Computed values

With DFT (PBEsol), we obtain for Pb3SSeTe (P3m1) a computed minimum vertical band gap of 0.981 eV.
With SG4, we obtain for tetragonal scheelite BiVO4 (biaxial ε_∥ = -1%, (001) plane) a computed minimum vertical band gap of 2.127 eV.
With hybrid DFT (HSE06), we obtain for K2ZnGeCl6 (R3) a computed minimum vertical band gap of 4.907 eV.
With M11, we obtain for ZrRuIrAl (F-43m) a computed minimum vertical band gap of 4.532 eV.
Calculations on BeHF (I212121) (-3% (100) biaxial strain, out-of-plane dimension fixed) with rVV10 yield a computed minimum vertical band gap of 6.604 eV.
With DFT-LDA, we obtain for BaLiBSe3 (C2/m) (pressurized to 6 GPa) a computed minimum vertical band gap of 1.154 eV.
With M06, we obtain for ordered Sr0.25Ca0.75S (Cmmm) a computed minimum vertical band gap of 4.362 eV.
Calculations on GaB4As3PSb (P1) with B1WC yield a computed minimum vertical band gap of 2.493 eV.
With hybrid DFT (HSE06), we obtain for Li4BaP2 (R-3m) a computed minimum vertical band gap of 2.002 eV.
With DFT (PBEsol), we obtain for SrYAgSSe2 (Cmcm) a computed minimum vertical band gap of 1.708 eV.
Calculations on Hg4CdSeTe4 (R3m) with M08-SO yield a computed minimum vertical band gap of 0.905 eV.
With r2SCAN+rVV10, we obtain for Cd2Be2S3Se (R3m) (-1% strain applied along the [1-100] axis) a computed minimum vertical band gap of 1.996 eV.
Calculations on Pb4ZnS3Se2 (I4mm) with DFT (PBEsol) yield a computed minimum vertical band gap of 0.767 eV.
When unstrained InP (sphalerite, F-43m) is measured, the band gap is 1.35 eV (at Γ). Calculations on zincblende InP (-2.25% (110) biaxial strain, out-of-plane dimension fixed) with hybrid DFT (HSE06) yield a computed minimum vertical band gap of 1.593 eV.
Calculations on YAgOS (R-3m) with GW (G0W0 from HSE06) yield a computed minimum vertical band gap of 2.338 eV.
Calculations on ZnTlAlSe3Te (P1) (biaxial ε_∥ = -1%, (001) plane) with hybrid DFT (HSE06) yield a computed minimum vertical band gap of 1.340 eV, a strain energy of 1.051 meV atom⁻¹ and a mean in-plane normal stress in the tension-positive convention of -0.605 GPa.
Calculations on Cs2RbTlCl4 (I4/mmm) with hybrid DFT (HSE06) yield a computed minimum vertical band gap of 4.981 eV.
With TASK, we obtain for Cs2KInBr4 (P2/m) (pressurized to 4.5 GPa) a computed minimum vertical band gap of 4.353 eV.
Calculations on ordered Ge0.125Si0.875 (R3m) (with the lattice vectors of SnSi7) with hybrid DFT (HSE06) yield a computed minimum vertical band gap of 1.874 eV.
Experiment gives unstrained WSe2 (2H, P63/mmc) a smallest direct gap of 1.73 eV. With B1WC, we obtain for WSe2 (R3m) (with the lattice vectors of WS2) a computed minimum vertical band gap of 2.346 eV.
With DD-r2SCANH, we obtain for LiNa2BN2 (I4/mmm) a computed minimum vertical band gap of 3.808 eV.
With hybrid DFT (HSE06), we obtain for CsRbPb2STe2 (Cm) (shear strain of +3.6% between the [001] and [010] directions) a computed minimum vertical band gap of 1.789 eV.
With DSH, we obtain for BeHgZnS3 (Imm2) a computed minimum vertical band gap of 2.839 eV.
Experimentally, unstrained Ta2O5 (Amm2) has a band gap of 4.0 eV (powder, diffuse reflectance). With DFT (PBEsol), we obtain for Ta2O5 (C2/m) (+2% (100) biaxial strain, out-of-plane dimension fixed) a computed minimum vertical band gap of 3.292 eV.